First-principles data

Crystal & Space group & System & Method & Remark & Result & expt. \\
\hline
CuCo$_4$ & I4/m & - & GGA-PBEsol & - & crystal density 9.425 g/cm^3; mean nearest-neighbor separation 2.427 Å; cell length a 5.493 Å; length of lattice vector c 3.494 Å; ⟨d$_{NN}$⟩ (Cu site, 12-fold coordination) 2.468 Å & - \\
AgAl & Cmmm & - & PET-OMAD-S (machine-learned potential) & - & ΔH$_f$ 0.08 eV per atom & - \\
Y$_4$NO$_3$ & Pm$\bar{3}$m & - & GGA-PBEsol & - & volume per atom 13.6 Å^3/atom & - \\
PdHF$_6$ & C2/m & ε$_{biax}$ = +0.75% in the (001) plane & rev-vdW-DF2 & doubtful: the average over energy may be far from the value at the Fermi level itself, and can even change the other way & N(E) within ~0.2 eV of E$_F$ 0.799 states/eV per atom & - \\
CuBC$_4$N$_4$ & P$\bar{4}$3m & ε$_{biax}$ = -2% in the (110) plane & PET-OMat-S (machine-learned potential) & - & volume per atom 15.8 Å^3/atom & - \\
MnFe2Pt & I-4m2 & on the lattice of MoFe2Pt & LDA & doubtful & magnetization M 0.44 μ_B/atom & - \\
PbVO$_3$ & P4/mmm & - & PBEsol+DMFT & - & calculated band gap E$_g$ 0.00 eV & - \\
zinc-blende MnN & F$\bar{4}$3m & - & SevenNet-0 (machine-learned potential) & - & volume per atom 9.8 Å^3/atom & - \\
Sr$_2$AuP & R3m & - & N12 & - & polycrystalline shear modulus in the Voigt-Reuss-Hill approximation 16.32 GPa; Young's modulus E in the Hill approximation 41.80 GPa; stiffness matrix element C11 57.83 GPa; stiffness matrix element C12 23.56 GPa; stiffness matrix element C13 18.53 GPa & - \\
ordered MoIn$_{0.5}$Ga$_{0.5}$O$_4$ & Imm2 & 5 GPa & r²SCAN & - & magnetization M 0.17 μ_B/atom & - \\
Cd$_3$BeSe$_4$ & R3m & - & rVV10 & - & electron band mass 0.07 m0 & - \\
Pd$_3$Au$_3$In$_2$ & Pmmm & - & HSE & doubtful: it includes the strain energy of another functional's geometry & ΔH$_f$ -0.48 eV per atom & - \\
Cs2SnF2Br2Cl2 & Fmmm & - & PET-MAD-S 1.6 (machine-learned potential) & without LO-TO splitting & maximum zone-center phonon frequency (no LO-TO splitting) 519 1/cm & - \\
TiGeO4 & Cmmm & - & rigid-ion Morse (force field) & - & volume per atom 9.9 Å^3/atom & - \\
CoPt$_2$Ni$_3$ & Pmmm & 4 GPa & GGA-PBEsol & doubtful: two programs disagree under PBEsol & magnetization M 0.73 μ_B/atom & - \\
Ta$_5$Pd$_2$ & I4/mmm & - & GGA-PBEsol & - & ΔH$_f$ -0.22 eV per atom & - \\
Sc2Ni2Zn & Immm & at 4 GPa & SevenNet-0 (machine-learned potential) & - & volume per atom 15.5 Å^3/atom & - \\
beta-Li$_3$TaO$_4$ & - & uniaxial [001] strain of +2% & MACE-MPA-0 (machine-learned potential) & - & volume per atom 9.8 Å^3/atom & unstrained Li3TaO4 (C2/c): volume 9.39 Å³/atom (diffraction) \\
Li5PS4Cl2 & Amm2 & -4.5% uniaxial strain along [010], other dimensions held & GGA-PBEsol & - & mean nearest-neighbor separation 2.201 Å; minimum first-shell distance around P 2.047 Å; largest P–ligand distance in the first coordination shell 2.052 Å & - \\
CsScS2 & P63/mmc & on the lattice of CsTmS2 & r²SCAN & - & K$_0$ 33 GPa & - \\
SrTiO$_3$ & R$\bar{3}$c & - & GGA-PBEsol & - & ΔH$_f$ -3.26 eV per atom & SrTiO3 (cubic, Pm-3m): formation enthalpy -1670.7 kJ/mol (298 K) \\
Pb2SSeSnTe & Cm & - & GGA-PBEsol & - & ΔH$_f$ -0.44 eV per atom & - \\
TiScBr$_6$ & R$\bar{3}$ & in the TiGaBr$_6$ lattice & GAM & - & N(E) within ~0.2 eV of E$_F$ 0.731 states/eV per atom; spin polarization P close to the Fermi level 100 %; maximum spin magnetic moment on a single atom 0.996 Bohr magnetons & - \\
BNH$_5$Br & Cmc2$_1$ & - & rev-vdW-DF2 & - & 50th-percentile optical transition energy 9.099 eV & - \\